First-principles data

crystal	symmetry	case	theory	remark	result	experiment
Ca₂PbO₄	I4/mmm, #139	fixed Ca₂ZrO₄ cell	MGGAC	-	effective mass of electrons 0.41 m_0	-
Hg₃ZnS₂Se₂	Cmm2, #35	-	rev-vdW-DF2	doubtful: it includes the strain energy of another functional's geometry	formation energy from the elements -0.30 eV per atom	-
C12H12Br4CuN2	P-1	-	HSE06+D3(BJ)	-	mean atomic volume 12.0 Å³/atom	volume = 12.62 Å³/atom (120 K, diffraction)
YIrP	P-6m2	-	DFT-PBEsol	-	formation energy from the elements -1.18 eV per atom	-
VReSe3Te	Pm	-1% biaxial strain in the (001) plane	mTASK	-	D(E) averaged from about 0.2 eV below to about 0.2 eV above EF 0.206 states/eV per atom	-
WMo₆	C2/m, #12	biaxial ε∥ = +0.8%, (001) plane	DFT-r2SCAN	-	longest W bond length in the first coordination shell 2.754 Å; out-of-plane strain ε⊥ for the (001) orientation -0.751 %	-
delta-Ni₂Al₃	P3̄m1, #164	-	DFT-HSE06	-	calculated band gap 0.00 eV	-
CoSbSe₄	C2/m, #12	-	PBEsol+DMFT	-	calculated band gap 0.00 eV	-